{"formula": "Hf2TiSe6", "sg": "C2/m", "case": "2D form, 1 layer", "xc": "r²SCAN+D3(BJ)", "calculated direct band gap [eV]": 0.373}
{"formula": "tetragonal Sr2MgWO6", "case": "(100) surface, 5.6 Å film", "xc": "DFT-PBE", "calculated direct band gap [eV]": 2.804, "experiment": "bulk Sr2MgWO6 (I4/m): optical gap = 3.6 eV (onset of absorption, approximate)"}
{"formula": "BaCd2P2", "sg": "P-3m1", "case": "(10-11) surface, 3.4 Å film", "xc": "DFT (r2SCAN)", "calculated direct band gap [eV]": 1.621, "experiment": "bulk BaCd2P2 (P-3m1): band gap = 1.46 eV (powder, photoluminescence)"}
{"formula": "AgBiPCl", "sg": "R3m", "case": "2D form, 1 layer", "xc": "r²SCAN+D4", "calculated direct band gap [eV]": 1.030}
{"formula": "alpha-cristobalite SiO2", "case": "(100) surface, 12.6 Å film", "xc": "DFT (r2SCAN)", "calculated direct band gap [eV]": 3.161, "experiment": "bulk SiO2 (P42/mnm): optical gap = 8.75 eV (single crystal, 290 K, optical absorption threshold)"}
{"formula": "ordered Hf0.5Ti0.5O2", "sg": "I-4m2", "case": "(100) surface, 3.9 Å film", "xc": "DFT-PBE", "calculated direct band gap [eV]": 4.047}
{"formula": "ordered Sn0.5Ge0.5N", "sg": "Ima2", "case": "(010) surface, 11.7 Å film", "xc": "HSE06@PBE", "calculated direct band gap [eV]": 1.707}
{"formula": "ordered AlP0.2As0.8", "sg": "R3m", "xc": "rev-vdW-DF2", "calculated direct band gap [eV]": 1.850}
{"formula": "GeSi2N4", "sg": "P21/m", "case": "(010) surface, 7.4 Å film", "xc": "DFT-PBEsol", "calculated direct band gap [eV]": 1.074}
{"formula": "InGaPAs", "sg": "R3m", "xc": "hybrid DFT (HSE06)", "calculated direct band gap [eV]": 0.722}
{"formula": "baddeleyite-type NbNO", "sg": "P21/c", "case": "(010) surface, 10.0 Å film", "xc": "RPBE", "calculated direct band gap [eV]": 0.741, "experiment": "NbNO (P21/c): band gap = 2.1 eV (film)"}
{"formula": "Bi2Te3", "sg": "R-3m", "xc": "r²SCAN+D3(BJ)", "calculated direct band gap [eV]": 0.452, "experiment": "smallest direct gap = 0.18 eV"}